Formula; Symmetry; System; Functional; Remark; Result; experimental value
monoclinic Ca2AlGeAs; P21/m; -; SevenNet-0 (machine-learned potential); -; incompressibility 46 GPa; -
Fe4Pt4Ni; I4/mmm; (100) surface, 16.1 Å film; DFT (LDA); doubtful: it includes the strain energy of another functional's geometry; surface energy 3.02 J m-2; -
monoclinic LaPd; P21/m; -; TM; -; average DOS within approximately ±0.4 eV of the Fermi level 0.802 states/eV per atom; -
cubic ZrRhNiIn; F-43m; Cd dopant on an In site, substitution level 1/8; hybrid DFT (HSE06); doubtful: it includes the strain energy of another functional's geometry; substitution energy 0.67 eV; -
orthorhombic ZrSSe; Pmn21; two-dimensional crystal, 5L; HSE06+D3; doubtful: the cell may not be fully relaxed; calculated bandgap energy 1.34 eV; bulk ZrSSe (alloy, P-3m1): band gap 1.32 eV (optical absorption)
monoclinic K2Cu2GeS4; P2/c; Si dopant on a Ge site, substitution level 1/4; WC; -; "calculated largest energy gap near the Fermi level 1.478 eV; calculated energy of the lowest unoccupied state relative to the highest occupied state 1.478 eV"; undoped K2Cu2GeS4 (monoclinic): band gap 2.3 eV (single crystal)
CsKCuBrCl6; I-4m2; -; TM; -; cell volume per atom 28.4 Å^3/atom; -
tetragonal PdTi2Ge2 (100); P4/mbm; 6.4 Å thick; PET-OMAD-S (machine-learned potential); -; surface energy 1.81 J m-2; -
tetragonal WRu2Ga (110); P4/mmm; 8.4 Å thick; DFT (LDA); -; average DOS within approximately ±0.2 eV of the Fermi level 0.757 states/eV per atom; -
cubic Hf6ZrTiN2; Fm-3m; -; r2SCAN+D3(BJ); -; cell volume per atom 17.7 Å^3/atom; -
monoclinic Mg2La3In4; C2/m; -; DFT-PBEsol; -; incompressibility 49 GPa; -
tetragonal BaZnTiSe4 (100); P4/nbm; 12.2 Å thick; vdW-DF-cx; doubtful: it includes the strain energy of another functional's geometry; surface energy 0.35 J m-2; -
hexagonal MoRu2 (0001); P63/mmc; 13.0 Å thick; DFT-PBEsol; -; average DOS within approximately ±0.2 eV of the Fermi level 0.992 states/eV per atom; -
cubic ScRuNiZn; F-43m; Hf dopant on a Sc site, substitution level 1/8; DFT-PBEsol; -; average DOS within approximately ±0.4 eV of the Fermi level 0.657 states/eV per atom; -
monoclinic RuIr3Pt2Ni2Si8; Cm; -; N12; -; "average DOS within approximately ±0.4 eV of the Fermi level 0.322 states/eV per atom; formation energy referenced to the Amm2 phases of Ir2PtNiSi4 and Ru2PtNiSi4 -5.476 meV per atom"; -
monoclinic Sc4AsSb2Bi; P2/m; -; DFT (LDA); -; average DOS within approximately ±0.4 eV of the Fermi level 0.222 states/eV per atom; -
monoclinic Sb6STe8; Cm; -; rVV10; -; "G_VRH 18.71 GPa; Young's modulus (Voigt–Reuss–Hill average) 47.34 GPa; Poisson's ratio ν_H in the Hill approximation 0.265"; -
Rb2KNbO4; I-42m; Ba substituting for K, 1 in 4; sX-LDA; doubtful; "total spin moment per cell 0.492 μB; highest spin moment of any atom 0.046 μB"; -
tetragonal Sc2ZrAlC; P4/mmm; neutral Sc vacancy defect, 30-atom host supercell, chemical potentials taken from the elemental phases; r2SCAN+D3(BJ); -; defect formation energy 3.83 eV; -
TiS5; Cmcm; sheet, 3 layers; rVV10; -; vacuum work function 5.37 eV; -
trigonal CoAg3Cu2; P3m1; -; EAM (force field); without LO-TO splitting; maximum zone-center phonon frequency (no LO-TO splitting) 251 cm⁻¹; -
Pd3Au2SnAs2; Cm; -; rev-vdW-DF2; doubtful: it includes the strain energy of another functional's geometry; formation energy per atom -0.10 eV atom⁻¹; -
trigonal Fe4Ir7Ni; P-3m1; Ru dopant on a Fe site (site 1 of 2), Ru doping level: 6.25%; DFT (r2SCAN); doubtful: differences from other cells or methods may come from unequal k-meshes, smearings or other settings; total spin moment per cell 44.08 μB; -
monoclinic Cd8TeSe4S3; Cm; -; DFT-PBEsol; -; average electron effective mass 0.07 m₀; -
monoclinic OsTlOCl4; C2/m; -; mBEEF; -; average DOS within approximately ±0.2 eV of the Fermi level 0.430 states/eV per atom; -
tetragonal YNbSi (001); P4/nmm; 15.4 Å thick; DFT (r2SCAN); -; average DOS within approximately ±0.2 eV of the Fermi level 0.810 states/eV per atom; -
trigonal TaNb2CN2; P3m1; Se dopant on a C site (site 1 of 2), substitution level 1/8; SOGGA; doubtful: it includes the strain energy of another functional's geometry; substitution energy 4.28 eV; -
ZrPt3S3Se5; Pm; P substituting for S (next to 2 Pt and 1 Zr), 1 in 6; DFT (r2SCAN); -; calculated energy of the lowest unoccupied state relative to the highest occupied state 0.000 eV; -
rhombohedral ScHf2Zr4 (11-20); R-3m; 4.8 Å thick; DFT-PBEsol; -; vacuum work function 3.23 eV; -
monoclinic Pd4AgO8 (110); C2/m; 10.4 Å thick; r2SCAN+rVV10; doubtful: it includes the strain energy of another functional's geometry; surface energy 1.20 J m-2; -
rhombohedral lead metastannate (11-20); R-3c; 11.6 Å thick; DFT-PBEsol; -; calculated bandgap energy 1.19 eV; bulk PbSnO3 (Fd-3m): band gap 2.8 eV (powder, UV-vis diffuse reflectance)
Hf5Zn3; P4/mmm; -; hybrid DFT (HSE06); -; calculated bandgap energy 0.00 eV; -